DFT results

Within WC, Al3AsP2 in I-4m2, #119 (remark: without LO-TO splitting) is found to have a highest optical phonon frequency at Γ of 437 1/cm. Experimentally, FeS2 (Pa-3) has a highest zone-centre phonon of 430 cm⁻¹ (pyrite, cubic, single crystal, 300 K, micro-Raman). Within PET-OMat-S (machine-learned potential), pyrite FeS2 in Pa-3 (remark: without LO-TO splitting) is found to have a highest optical phonon frequency at Γ of 428 1/cm. nickel oxide (NiO) in P42/mmc, #131 (with the lattice vectors of CuO) was studied in DFT-LDA, where its net spin moment equals 0.00 μ_B/atom. Within PET-OMat-S (machine-learned potential), Fe2AsSb in Amm2 (+2% biaxial strain in the (001) plane) is found to have a cell volume per atom of 16.2 Å^3/atom. MgCd2ZnTe4 in Cm was studied in MACE-MPA-0+D3(BJ) (machine-learned potential), where its Hill shear modulus equals 12.40 GPa and its polycrystalline Young's modulus (Hill) equals 33.83 GPa. Ge3N8PbSi2 in Pm, #6 was studied in PBE+D3, where its electron band mass equals 0.33 m_0. MgHf2O5 in Cmcm was studied in SevenNet-0 (machine-learned potential) (remark: without LO-TO splitting), where its highest optical phonon frequency at Γ equals 689 1/cm. C4Si3Ta in P3m1, #156 was studied in MACE-MPA-0 (machine-learned potential), where its cell volume per atom equals 11.5 Å^3/atom. Within DFT (PBEsol), AgIn in Pm (+1.6% biaxial strain in the (001) plane) (remark: doubtful: this method may have relaxed the cell to another structure than the given one) is found to have a DOS within ~0.2 eV of E_F of 0.306 states/eV per atom. AlBiLa2O6 in C2/m, #12 was studied in r2SCAN meta-GGA, where its ΔH_f equals -2.96 eV atom⁻¹. Within DFT (PBE), As4Sn3 in P63/m, #176 is found to have a lattice parameter a of 11.21 Å, a cell length c of 4.332 Å, a mass per unit volume of 4.618 g/cc, a mean nearest-neighbour distance of 2.677 Å and a minimum pair distance r_min around Sn sites of 2.661 Å. Within PBE+D3(BJ), VReS3Te in P3m1 (on the lattice of WReS3Te) is found to have a mean nearest-neighbour distance of 2.421 Å and an average V-site bond length (6 nearest neighbors) of 2.507 Å. Within DFT (PBE), Co2RhW in P4/mmm, #123 (with the lattice vectors of TaRhCo2) is found to have a free-carrier plasma energy in the c direction of 4.035 eV, a product of resistivity and electron mean free path, averaged over directions of 14.88 10⁻¹⁶ Ω m², a basal-plane ρλ of 16.09 10⁻¹⁶ Ω m² and a ρλ along the c-axis of 12.93 10⁻¹⁶ Ω m². Within MACE-MPA-0 (machine-learned potential), Co3GeSi3V in R3, #146 is found to have a minimum optical phonon frequency ω_min at the Γ point (imaginary modes negative) of 140.2 1/cm. Pt3Zn3Ge2 in R3m (on the lattice of Pt3Zn3Sn2) was studied in RPBE, where its DOS within ~0.2 eV of E_F equals 0.453 states/eV per atom. AsLiN4NaP in I-4, #82 was studied in PET-OMAD-S (machine-learned potential), where its cell volume per atom equals 11.0 Å^3/atom. Within SCAN, cubic Laves phase Au2Na (at 5 gigapascals) is found to have a computed bandgap of 0.00 eV. Within DFT-LDA, CdO2Sn in P4mm, #99 is found to have a cell volume per atom of 16.2 Å^3/atom. Mn3Na2O8V in R-3m, #166 (at 2 gigapascals) was studied in DFT-LDA, where its DOS within ~0.4 eV of E_F equals 0.547 states/eV per atom, its spin polarisation of the electronic states near the Fermi level equals -6.16 % and its maximum spin magnetic moment on a single atom equals 2.582 μ_B. Within r2SCAN+D4, Al2SSe in P-6m2, #187 (biaxially strained by -1.6% in the (0001) plane) is found to have a computed minimum vertical band gap of 2.766 eV. Ba2O6SnZr in P4/mmm, #123 was studied in MACE-MPA-0 (machine-learned potential), where its bulk modulus K equals 138 GPa. Within DFT (PBE), Ta4N5 in I4/m (-2% biaxial strain in the (110) plane) is found to have a DOS within ~0.2 eV of E_F of 0.166 states/eV per atom. barium dititanate (BaTi2O5) in C2, #5 (biaxially strained by -1.2% in the (100) plane) was studied in DFT (PBEsol), where its longest Ti–neighbour distance in the first coordination sphere equals 2.149 Å and its ε_⊥ (normal to the (100) plane) equals 0.888 %. Within DFT (PBE), GePb3Sn2 in Imm2, #44 (biaxially strained by +3% in the (010) plane) is found to have a cell volume per atom of 39.9 Å^3/atom.